Calculated properties

Task: estimate the r²SCAN+rVV10 result for the Tl2MnCl2Br4(101) surface (I4/mmm) (5.7 Å film).
Answer: conduction band minimum below the vacuum level 5.9 eV

Q: What does HSE12s give for the (100) surface of Bi2Se2Te (Immm) (8.5 Å film)?
A: The theoretical E_g is 1.6 eV.
When bulk Bi2Se2Te (alloy, R-3m) is measured, the band gap is 0.25 eV (ARPES at 10-80 K).

Task: estimate the MGGAC result for a neutral I_i center in CdSn2I6 (C2/m) (27-atom cell) (remark: doubtful: the cell, or its vacuum, may be too small for this result).
Answer: theoretical widest gap in the density of states around E_F 1.169 eV and theoretical energy separation between the highest filled and lowest empty states 0.000 eV

Q: What does LDA give for the SnPtO4(010) surface (Cmmm) (13.2 Å film)?
A: The theoretical E_g is 0.0 eV.